Mg₄SnSiO₈ [P2/m]
functional: DFT-PBE
volumetric mass density: 4.271 g cm⁻³
mean nearest-neighbour (NN) spacing: 1.960 Å
a-axis lattice constant: 5.130 Å
unit-cell parameter b: 2.974 Å
cell parameter along the c axis: 9.485 Å
β (conventional cell): 92.32 °

ScAuO2 [R-3m], at 10 GPa
functional: SevenNet-l3i5 (machine-learned potential)
average volume per atom: 13.3 Å³/atom

WMoS3Se [P3m1], -4.5% uniaxial strain along [0001], other dimensions held
functional: PBE+D3(BJ)
lowest zone-center optical phonon frequency (negative if imaginary): 44.87 cm⁻¹

Ga₂SeS [P-6m2]
functional: GLLB-SC
calculated minimum direct energy gap: 1.906 eV

MgSiNSb [P3m1], +1% uniaxial strain along [0001]
functional: SevenNet-0+D3(BJ) (machine-learned potential)
remark: doubtful: it relaxed to a cell whose proportions differ from the given one's by over 8%
average volume per atom: 18.7 Å³/atom

LuFe₂Al₁₀ [Cmcm]
functional: DFT-PBE
a-axis lattice constant: 8.913 Å
unit-cell parameter b: 10.09 Å
cell parameter along the c axis: 8.935 Å

CsAgP2S6 [Imm2]
functional: PET-OMat-S+D3(BJ) (machine-learned potential)
remark: doubtful: it relaxed to a cell whose proportions differ from the given one's by over 8%
average volume per atom: 26.4 Å³/atom

TiSi₆C₇ [R3m], +1.5% [0001] uniaxial strain
functional: DFT-PBEsol
a-axis lattice constant: 3.098 Å
cell parameter along the c axis: 54.64 Å
volumetric mass density: 3.295 g cm⁻³
mean nearest-neighbour (NN) spacing: 1.903 Å
smallest first-neighbour distance of carbon: 1.891 Å
maximum first-shell bond length around carbon: 2.084 Å

Fe₄Pd₂AlBi [R3m]
functional: DFT-PBEsol
magnetization M: 1.27 Bohr magnetons per atom

TiTaAl₂ [Amm2], +2% (010) biaxial strain
functional: DFT (LDA)
average DOS within approximately ±0.4 eV of the Fermi level: 0.676 states/eV per atom

SiO₂ [Ima2], +0.75% (100) biaxial strain
functional: DFT-PBE
average electron effective mass: 2.11 m_0
lab value: SiO2 (amorphous): electron mass 0.5 m_e (film, tunnelling effective mass, thermally grown thin oxide, Fowler-Nordheim tunnelling)

Ti₂Ag [I4/mmm], +3% [110] uniaxial strain
functional: DFT-PBEsol
lowest zone-center optical phonon frequency (negative if imaginary): 129.9 cm⁻¹

La₂RuAlO₆ [I4/m], -0.5% (001) biaxial strain
functional: DFT (LDA)
average DOS within approximately ±0.2 eV of the Fermi level: 0.464 states/eV per atom
spin polarization P close to the Fermi level: -69.71 %
largest atomic spin magnetic moment: 0.692 μB

B₂NP [P-6m2]
functional: DFT (LDA)
E_f: 0.09 eV atom⁻¹

SrCaNi5Zn5 [Cmm2]
functional: DFT-PBEsol
average DOS within approximately ±0.4 eV of the Fermi level: 0.590 states/eV per atom

CoVCrO₄ [Imma]
functional: DFT (r2SCAN)
magnetization M: 0.29 Bohr magnetons per atom

Pb₂Sn₂S₃Se [R3m], shear strain of +5.4% between the [0001] and [1-100] directions
functional: DFT (r2SCAN)
calculated energy gap: 0.45 eV

TaNb₃O₈ [P2/m]
functional: r²SCAN+D3(BJ)-ATM
average DOS within approximately ±0.4 eV of the Fermi level: 0.405 states/eV per atom

Al₂S₃ [R-3c], +3% (0001) biaxial strain
functional: DFT-PBE
energy relative to the unstrained structure: 19.25 meV/atom
average in-plane normal stress (+ tensile, − compressive): 5.661 GPa

NaLaHf₂Te₆ [Amm2]
functional: DFT-PBE
average DOS within approximately ±0.2 eV of the Fermi level: 0.145 states/eV per atom

CdZnS₂ [P3m1], +3% (11-20) biaxial strain
functional: DFT (LDA)
average electron effective mass: 0.13 m_0

WMo₅ [C2/m]
functional: LAK
average DOS within approximately ±0.2 eV of the Fermi level: 0.492 states/eV per atom

Hf₂TiVO₈ [Pm]
functional: DFT-PBE
remark: doubtful: the gap is so narrow that the bands may be inverted
hole conductivity effective mass (directional harmonic mean): 5.363 m_0

Ni₂InSb [Immm], at 2 gigapascals
functional: RPBE
average volume per atom: 16.4 Å³/atom

Pb₃Zr₂S₇ [I4/mmm]
functional: r²SCANh
calculated energy gap: 1.16 eV

K2NiF4-type Sr₂MnO₄, +1% [110] uniaxial strain
functional: DFT (r2SCAN)
hole conductivity effective mass (directional harmonic mean): 2.310 m_0
largest atomic spin magnetic moment: 2.739 μB
energy relative to the unstrained structure: 0.825 meV/atom
uniaxial stress (tension positive): 2.312 GPa
lab value: unstrained Sr2MnO4 (K2NiF4 type, I4/mmm): ordered moment 2.42 μB (for Mn, along c, neutron diffraction)

CoPdSi₂ [P2₁], -4.5% (001) biaxial strain
functional: DFT-PBEsol
a-axis lattice constant: 4.383 Å
unit-cell parameter b: 4.405 Å
cell parameter along the c axis: 4.994 Å
volumetric mass density: 7.633 g cm⁻³
mean nearest-neighbour (NN) spacing: 2.333 Å
smallest first-neighbour distance of palladium: 2.392 Å

Ba2BiSbO6 [R-3]
functional: DFT (r2SCAN)
average volume per atom: 15.7 Å³/atom
lab value: volume 15.66 Å³/atom (diffraction)

WMoO₆ [P4cc], +1.5% [001] uniaxial strain
functional: SevenNet-0 (machine-learned potential)
average volume per atom: 14.5 Å³/atom

BaSr₂Ti₃O₉ [P-3m1]
functional: DFT (r2SCAN)
calculated energy gap: 2.16 eV

Ba₂AgAuBi₂ [P-6m2]
functional: DFT (LDA)
lowest zone-center optical phonon frequency (negative if imaginary): 16.07 cm⁻¹

IrRuCl₆, freestanding sheet, uniaxial Δa/a0 = +2% at fixed transverse dimensions, with a the shortest lattice vector
functional: PW91
workfunction: 5.73 eV